DFT results

Ti2PdCu (space group P4/mmm), on the lattice of Sc2PdCu by AM05 -> D(E) averaged from about 0.2 eV below to about 0.2 eV above E_F 1.605 states/eV per atom, Fermi-surface average of v_F 1.968 10⁵ m/s, largest on-site spin moment 0.001 Bohr magnetons
tetragonal Ca2LaSc (space group #99) by HSE06 hybrid DFT -> lowest optical phonon frequency at Γ (imaginary shown as negative) 86.53 cm-1
orthorhombic Hf4PtZn (space group #65) by r²SCAN+SOC -> enthalpy of formation -0.50 eV per atom
cubic Mn2CoGe (space group #216), uniaxially strained by -0.75% along [001] by r2SCAN meta-GGA -> net magnetization 2.23 μB per atom; vs observed: unstrained Mn2CoGe (F-43m): saturation moment per atom = 0.7475 μB (polycrystal, 5 K, SQUID)
rhombohedral Sc2PbSnO6 (space group #146), biaxial ε_∥ = +1%, (0001) plane by HSE06 hybrid DFT -> calculated electronic band gap 3.50 eV
cubic Ba4PoTe3 (space group #221) by r2SCAN meta-GGA -> calculated direct gap E_g,dir 1.945 eV
trigonal BaCa2P2 (space group #164), uniaxially strained by -1.5% along [11-20] by MACE-MPA-0 (machine-learned potential) -> cell volume per atom 30.4 Å³ per atom
orthorhombic Mg2InHf3Ir6 (space group #71) by optPBE-vdW -> enthalpy of formation -0.80 eV per atom
InSb, uniaxially strained by -1% along [110] by r2SCAN meta-GGA (remark: without LO-TO splitting) -> maximum zone-center phonon frequency (no LO-TO splitting) 175 cm-1; vs observed: unstrained InSb (zincblende, F-43m): highest zone-centre phonon = 179.6 cm⁻¹ (300 K, polarized micro-Raman)
hexagonal TiNiGe (space group #189), lattice fixed to that of TiPdGe by DFT (PBEsol) (remark: doubtful) -> resistivity ρ at 300 K 263.6 μΩ·cm
tetragonal PtS (space group #84) by GFN1-xTB (tight binding) -> lowest optical phonon frequency at Γ (imaginary shown as negative) 60.63 cm-1
trigonal Sc2HfRh2 (space group #164) by MACE-MPA-0 (machine-learned potential) -> cell volume per atom 20.0 Å³ per atom
Zr3InN (space group Pm-3m) by MACE-MPA-0 (machine-learned potential) -> lowest optical phonon frequency at Γ (imaginary shown as negative) 128.5 cm-1
tetragonal Ca3CuSn2 (space group #123) by optB86b-vdW (remark: doubtful: it includes the strain energy of another functional's geometry) -> enthalpy of formation -0.50 eV per atom
TiRuO3 (space group R-3) by HSE06 hybrid DFT -> cell volume per atom 10.3 Å³ per atom
In4Sb3As (space group Pm-3m) by DFT (PBEsol) -> mass density 7.093 g/cm³, average nearest-neighbour interatomic distance 2.975 angstrom, lattice parameter a 5.949 angstrom, mean nearest-neighbour (NN) distance of arsenic for a coordination number of 6 2.975 angstrom, mean nearest-neighbour (NN) distance of antimony for a coordination number of 6 2.975 angstrom